crystal & space group & system & measured & functional & volume [Å³ per atom] \\
\hline
Ta$_{2}$TiB$_{6}$ & P6/mmm & - & - & SCAN & 8.8 \\
rhombohedral BaTiO$_{3}$ & - & - & volume 12.83 Å³/atom (diffraction) & r²SCAN+rVV10 & 12.8 \\
Pb$_{5}$GeSn$_{4}$ & I$\bar{4}$m2 & at 4 GPa & - & r²SCAN & 34.1 \\
LaCu$_{2}$GeSi & I4mm & - & - & SevenNet-l3i5 (machine-learned potential) & 17.7 \\
As$_{4}$S$_{3}$O & P1 & -1.5% biaxial strain in the (001) plane & - & PET-OMAD-S+D3(BJ) (machine-learned potential) & 18.9 \\
MgCd$_{3}$Pb$_{2}$O$_{8}$ & R$\bar{3}$m & - & - & GGA-PBEsol & 13.9 \\
Nb$_{3}$V$_{2}$Cr & Cmmm & +1.2% biaxial strain in the (001) plane & - & r²SCAN & 15.5 \\
Sn2GeSi & Pmm2 & -1.5% uniaxial strain along [010] & - & r²SCAN & 27.6 \\
Hf$_{2}$TiGeO$_{8}$ & C222 & - & - & GGA-PBEsol & 12.4 \\
WRuAl$_{2}$ & P4/mmm & - & - & PET-OMat-S (machine-learned potential) & 14.7 \\
AuAlS$_{2}$ & I$\bar{4}$2d & - & - & TM & 20.5 \\
HfNb$_{2}$S$_{6}$ & P$\bar{3}$1m & - & - & r²SCAN+D3(BJ) & 20.1 \\
Ti$_{4}$AlSiC$_{2}$ & P$\bar{6}$m2 & - & - & r²SCAN & 13.4 \\
ZrTiB4 & P6/mmm & - & - & r²SCAN & 9.4 \\
LiAgIn$_{2}$Se$_{2}$S$_{2}$ & C2 & - & - & MACE-MPA-0+D3(BJ) (machine-learned potential) & 24.8 \\
Sr$_{2}$InO$_{3}$Cl & P4/nmm & - & - & GGA-PBEsol & 17.1 \\